salesite Cu(IO3)(OH): calculated and measured properties

Volume. Calculations give 12.5 Å³/atom with r2SCAN and 11.82 Å³/atom with r2SCAN+rVV10. Experiment gives 12.35 Å³/atom (diffraction).

Density. Calculations give 4.85 g/cm³ with r2SCAN and 5.13 g/cm³ with r2SCAN+rVV10. Measurements give 4.77 g/cm³ (salesite) and 4.9 g/cm³ (salesite, single crystal, calculated from X-ray cell).